Computed values

Task: estimate the r2SCAN+rVV10 result for SrCa(CO3)2 in Pmc21.
Answer: D_calc 3.39 g/cm3, energy above the convex hull of competing phases 5 meV/atom and cohesive energy per atom 6.16 eV atom⁻¹

Task: estimate the B3LYP result for Ag16BeAl8B7S31F in P1, triclinic (nonmagnetic calculation).
Answer: formation energy -0.74 eV atom⁻¹

Q: What does r2SCAN meta-GGA give for the (21-31) surface of CaPd2Cu3 in P6/mmm, hexagonal?
A: The E_surf is 1.43 J/m2.

Q: What does HSE06 hybrid DFT give for MgAl10O16 in Cm, monoclinic (remark: with a line 95% as strong at 489 cm⁻¹)?
A: The HSE06 frequency of the strongest IR mode is 527 cm-1.

Q: What does r2SCAN+U give for BaZn2V2O8 in P-3, trigonal?
A: The formation energy is -2.43 eV atom⁻¹.

Q: What does r2SCANh give for Y12Bi3PO28 in C2/m, monoclinic?
A: The cell volume per atom is 13.2 A^3/atom.

Q: What does r2SCAN meta-GGA give for the (110) surface of Zr3GeSi in Cmmm, orthorhombic?
A: The E_surf is 1.94 J/m2.

Task: estimate the r2SCAN meta-GGA result for the (100) surface of KPtAs in P213.
Answer: Ead of H using r²SCAN -0.39 eV, adsorption energy of CO calculated with the r²SCAN functional -1.59 eV and r²SCAN adsorption energy difference ΔE_H − ΔE_CO 1.20 eV

Q: What does r2SCAN meta-GGA give for GdRhAl in Pnma?
A: The average vacancy-set energy is 1.83 eV.

Task: estimate the r2SCAN meta-GGA result for the (111) surface of Ir (iridium).
Answer: WF 5.53 eV
In experiments on the (111) surface of Ir (Fm-3m), the work function is 5.76 eV (fcc, (111) face, listed as experimental).

Q: What does r2SCAN meta-GGA give for PrPd2Al in Pnma, orthorhombic?
A: The cell volume per atom is 19.6 A^3/atom.

Q: What does r2SCAN+rVV10 give for the (111) surface of L12 titanium trialuminide?
A: The E_surf is 1.24 J/m2.